First-principles data

r2SCAN+rVV10 run on Cu2ZnIn2S5 (I-42d) finished: calculated band gap = 0.63 eV
r2SCAN run on Ga1 Mg2 N4 Sb1 (Pc, monoclinic) finished: volume = 12.9 Å³/atom
HSE06 run on Cu2 Se2 Sn1 Te2 Zn1 (C2, monoclinic) finished: complexity factor of the holes in HSE06 = 1.0, hole mass in HSE06, in the lightest direction = 0.34 mₑ, hole mass in HSE06, in the heaviest direction = 0.83 mₑ, least vertical distance from the holes' band to the next, near its edge, in HSE06 = 0.05 eV, assured complexity factor of the holes in HSE06 = 1.0, assured density-of-states mass of the holes in HSE06 = 0.50 mₑ
r2SCAN+rVV10 run on Ba2SnSb3 (Pm) finished: formation energy = -0.81 eV/atom
r2SCAN+rVV10 with independent particles and G0W0's gap, at long wavelengths run on Ba1 O4 Sn3 (P-62c, hexagonal), gap: G0W0, wavelength: 589, thickness: 500 finished: long-wave refractive index by independent particles = 2.27, long-wave birefringence by independent particles = 0.065
r2SCAN run on B2 TmIr finished: volume = 18.9 Å³/atom; vs experiment: volume = 18.85 Å³/atom (diffraction)
r2SCAN+rVV10 run on ordered GeTe0.2Se0.8 (Cm, monoclinic) finished: calculated band gap = 0.43 eV
r2SCAN run on B2 Hg1 O6 Ti1 (R-3, rhombohedral) finished: formation energy = -2.35 eV/atom
r2SCAN+rVV10 run on Al5 Ba1 (P6/mmm, hexagonal), (11-21) surface plane finished: surface energy = 0.89 J/m2
r2SCAN run on Al3 Pa1 (P63/mmc, hexagonal) finished: energy of the cheapest swap of two unlike atoms = 2.98 eV
r2SCAN run on dinickel germanide (Ni2Ge) (P63/mmc, hexagonal), (11-20) surface plane finished: adsorption energy of O by r2SCAN = 0.32 eV, adsorption energy of N by r2SCAN = 0.48 eV, adsorption energy of N less that of O by r2SCAN = 0.165 eV
r2SCAN run on calcium magnesium orthosilicate olivine finished: formation energy = -3.23 eV/atom; vs experiment: formation enthalpy = -2261.9 kJ/mol (298 K)
r2SCAN+rVV10 run on Cu3 S4 Ti1 (I-42m, tetragonal) finished: density = 4.19 g/cm³, energy above competing phases = 38 meV/atom, cohesive energy = 4.43 eV/atom, states at Fermi level = 0.76 per eV per atom
r2SCAN+rVV10 run on Cd1 Te3 Zn2 (Cc, monoclinic) finished: volume = 30.1 Å³/atom
r2SCAN run on Ga1 La2 Pd2 (Immm, orthorhombic) finished: volume = 23.0 Å³/atom
r2SCAN run on Sr2Ir3O8 (C2/m), (110) surface, slab: large finished: adsorption energy of H by r2SCAN = -0.75 eV, adsorption energy of CH3 by r2SCAN = -0.08 eV, adsorption energy of H less that of CH3 by r2SCAN = -0.66 eV
r2SCAN+rVV10 run on Hf3 Mg5 (P-6m2, hexagonal) finished: density = 6.11 g/cm³, energy above competing phases = 26 meV/atom, cohesive energy = 3.62 eV/atom, states at Fermi level = 0.47 per eV per atom
HSE06 run on Cs1 Na1 S3 (Cmc21, orthorhombic) finished: calculated band gap = 2.52 eV
r2SCAN run on Ga1 Ni3 Pt4 (I4/mmm, tetragonal), (114) surface plane finished: surface energy = 1.65 J/m2
HSE06 run on Ba2YInTe5 (Cmc21) finished: calculated band gap = 1.47 eV; vs experiment: band gap = 1.36 eV (powder, diffuse reflectance)
HSE06 run on Cu1 In1 S1 Te1 (I212121, orthorhombic) finished: complexity factor of the holes in HSE06 = 0.8, hole mass in HSE06, in the lightest direction = 0.26 mₑ, hole mass in HSE06, in the heaviest direction = 0.78 mₑ, least vertical distance from the holes' band to the next, near its edge, in HSE06 = 0.12 eV, assured complexity factor of the holes in HSE06 = 0.8, assured density-of-states mass of the holes in HSE06 = 0.35 mₑ
r2SCAN run on TiNb2AlB8 (P6/mmm) finished: volume = 8.9 Å³/atom
r2SCAN+rVV10 run on Bi8 Cr1 Ga15 P8 (C2, monoclinic) finished: density = 6.27 g/cm³, energy above competing phases = 109 meV/atom, cohesive energy = 3.23 eV/atom, states at Fermi level = 0.05 per eV per atom
r2SCAN run on Au7 Pd1 (Fm-3m, cubic) finished: calculated band gap = 0.00 eV
r2SCAN run on CaYAl4 (F-43m), (311) surface finished: surface energy = 1.14 J/m2
HSE06 run on zinc-blende gallium nitride finished: calculated least direct gap = 2.97 eV, calculated band gap with spin-orbit coupling = 2.96 eV; vs experiment: band gap = 3.23 eV (zincblende, 298 K), band gap = 3.3 eV (zincblende, 0 K)
r2SCAN+rVV10 run on Zn3As2 (P42/nmc) finished: volume = 20.0 Å³/atom; vs experiment: volume = 20.33 Å³/atom (diffraction)
r2SCAN run on O4 Sn1 Ti1 (Pmn21, orthorhombic) finished: formation energy = -2.57 eV/atom
r2SCAN run on Sn5 Ti1 U3 (P63/mcm, hexagonal) finished: density = 9.92 g/cm³, energy above competing phases = -26 meV/atom, cohesive energy = 4.48 eV/atom, states at Fermi level = 0.95 per eV per atom
r2SCAN+U run on potassium tetrafluorobromate (KBrF4) (I4/mcm, tetragonal) finished: volume = 17.5 Å³/atom; vs experiment: volume = 17.63 Å³/atom (diffraction)
derived from HSE06, and from the study of doping limits (r2SCAN+rVV10, against HSE06's band edges) run on Cu2 Ge1 S2 Se1 (Cc, monoclinic) finished: span between the two doping limits = 1.33 eV
PBEsol run on C1 Cr3 Mo3 (Fd-3m, cubic) finished: volume = 12.2 Å³/atom